First-principles data

Measurements on CsYHgSe3 (Cmcm) find a volume of 30.65 Å³/atom (153 K, diffraction). r²SCAN predicts that orthorhombic CsYHgSe3 (Cmcm) has a V/N of 32 A^3/atom.